DFT results

CaNiF5 [#15]; r2SCAN+U; energy of formation -2.9 eV per atom
BaSrZr2SeS5 [#26]; r2SCANh; calculated least direct gap 1.88 eV; density 4.30 g/cm³
Co4PtGa5 [#166], (0001)-oriented surface; r2SCAN; work function 4.9 eV
TaO2Br [P6/mmm]; r2SCAN; bulk modulus 31 GPa
Cu4AlSi [#156]; r2SCAN; density 7.10 g/cm³; energy above competing phases 96 meV/atom; cohesive energy 4.03 eV/atom; states at Fermi level 0.17 per eV per atom
PtTiO4 [#65], temperature: 300; Boltzmann equation in r2SCAN+U; mean lattice thermal conductivity in r2SCAN+U at 300 K 28.7 W/(m K); lattice thermal conductivity in its worst direction at 300 K by the Boltzmann equation in r2SCAN+U 18.57 W/(m K); ratio of the best direction's lattice thermal conductivity to the worst's at 300 K by the Boltzmann equation in r2SCAN+U 2.61; mean width of the phonons, as a share of their frequency, at 300 K by the Boltzmann equation in r2SCAN+U 1.83 %; share of the lattice thermal conductivity that is tunnelling between modes at 300 K by the Boltzmann equation in r2SCAN+U 1.34 %
ZnBe3Te4 [#217]; r2SCAN; bulk modulus 57 GPa
KSc4SbS4 [#194]; r2SCAN; volume 21 Å³ per atom
CsGaS2-mC16 [C2/c]; r2SCAN+rVV10; volume 30 Å³ per atom [observed: volume 30.83 Å³/atom (diffraction)]
nickel monophosphide [#225], (211)-oriented surface, no spin; r2SCAN; surface energy 0.5 J/m²
luberoite (Pt5Se4); r2SCAN; density 12.69 g/cm³; energy above competing phases -39 meV/atom; cohesive energy 4.65 eV/atom; states at Fermi level 0.31 per eV per atom [observed: density 12.98 g/cm³ (X-ray density, X-ray diffraction)]
MnP-type NiSi [Pnma]; r2SCAN; volume 12 Å³ per atom [observed: volume 12.09 Å³/atom (diffraction)]
Hf2CN [P4/mmm]; r2SCAN; resistivity at 300 K of a square wire 8 nm wide in r2SCAN 18.5 μΩ cm
Ge4O3Se5 [#3]; r2SCAN; volume 24 Å³ per atom
Sr6La2Al4O15 [#9], temperature: 300; Boltzmann equation in PET-MAD, on a structure that the potential relaxed and DFT didn't; share of the lattice thermal conductivity that is tunnelling between modes at 300 K by the Boltzmann equation in a learned potential 64.71 %; share of the heat-carrying phonons' scattering that is by four-phonon collisions at 300 K by the Boltzmann equation in a learned potential 11.3 %; free path beyond which half of the heat is carried at 300 K by the Boltzmann equation in a learned potential 6.6 nm; lattice thermal conductivity along a at 300 K by the Boltzmann equation in a learned potential 0.94 W/(m K); lattice thermal conductivity along b at 300 K by the Boltzmann equation in a learned potential 1.04 W/(m K); lattice thermal conductivity along c at 300 K by the Boltzmann equation in a learned potential 0.98 W/(m K)
Sr7LaTa6V2O24 [#146]; r2SCAN; shear modulus 71 GPa; Young's modulus 187 GPa
Lu6TcO12 [#148], (21-31)-oriented surface; r2SCAN (remark: perhaps lowered by a distortion); surface energy 1.0 J/m²
Mn2PtO6 [#58]; r2SCAN+U; shear modulus 108 GPa; Young's modulus 280 GPa
MgHf3S6 [#12]; r2SCAN+rVV10; shear modulus 52 GPa; Young's modulus 128 GPa
TbPbSn2 [#123], (110)-oriented surface; r2SCAN+rVV10; surface energy 0.7 J/m²
PtPHS [#7]; r2SCAN; calculated band gap 2.2 eV
Li5Sc4WIr4CuSn5 [#82]; r2SCANh; calculated band gap 1.2 eV
Cu2GaAlTe4 [#82]; r2SCAN+rVV10; volume 27 Å³ per atom
YPd2Sn [#225]; PBEsol; energy of formation -0.9 eV per atom
PdAu2Po3Te3 [#157]; r2SCAN; net moment 0.0 μB per atom
Bi3Ni2MnO3(PO4)3 [#2], temperature: 300, mass of: Bi, mass: 55.0; Boltzmann equation in r2SCAN+U, with Bi's mass set to 55 (remark: without scattering by spins); mean lattice thermal conductivity at 300 K by the Boltzmann equation in r2SCAN+U, with one element's mass changed 3.62 W/(m K); lattice thermal conductivity in its best direction at 300 K by the Boltzmann equation in r2SCAN+U, with one element's mass changed 4.13 W/(m K); lattice thermal conductivity in its worst direction at 300 K by the Boltzmann equation in r2SCAN+U, with one element's mass changed 2.81 W/(m K); ratio of the best direction's lattice thermal conductivity to the worst's at 300 K by the Boltzmann equation in r2SCAN+U, with one element's mass changed 1.47; mean lattice thermal conductivity with one isotope of each element at 300 K by the Boltzmann equation in r2SCAN+U, with one element's mass changed 3.63 W/(m K); lattice thermal conductivity along a at 300 K by the Boltzmann equation in r2SCAN+U, with one element's mass changed 3.30 W/(m K)
half-Heusler LiInGe [F-43m]; Meep, on r2SCAN; wire-grid extinction ratio at 365 nm 46.6 dB; wire-grid transmittance at 365 nm 60 %
LiGaTi2O6 [C2/m]; PBEsol; volume 11 Å³ per atom
cubic niobium nitride; r2SCAN; volume 11 Å³ per atom [observed: volume 10.52 Å³/atom (diffraction)]
MgSn3Se4S2Cl2 [P-3m1], temperature: 300; Boltzmann equation in r2SCAN+rVV10; mean lattice thermal conductivity at 300 K by the Boltzmann equation in r2SCAN 6.66 W/(m K); lattice thermal conductivity in its worst direction at 300 K by the Boltzmann equation in r2SCAN 0.64 W/(m K); ratio of the lattice thermal conductivity in r2SCAN with dispersion forces at 300 K in the best direction to that in the worst 15.0; mean width of the phonons, as a share of their frequency, in r2SCAN with dispersion forces at 300 K 2.2 %; share of the lattice thermal conductivity that is tunnelling between modes at 300 K by the Boltzmann equation in r2SCAN 2.11 %
potassium triselenide [#36]; r2SCAN's harmonic phonons, and in part a learned potential's expansion of a structure that it relaxed and DFT didn't; zero-point shift of the gap, with r2SCAN's phonons -112 meV; shift of the gap at 300 K from the static crystal's, with r2SCAN's phonons -261 meV; change of the gap with temperature near 300 K, with r2SCAN's phonons -0.673 meV/K
Ti5Al2C3 [#166]; r2SCAN; phonon-limited resistivity at 300 K along the best direction 11.12 μΩ cm; ratio of the highest to the lowest resistivity by direction 7.09; phonon-limited resistivity at 77 K by Ziman's formula in r2SCAN 0.94 μΩ cm; rise of the phonon-limited resistivity with temperature at 300 K in r2SCAN 0.452 % per K; Drude lifetime of the electrons at 300 K in r2SCAN 26.3 fs; plasma energy in r2SCAN 3.45 eV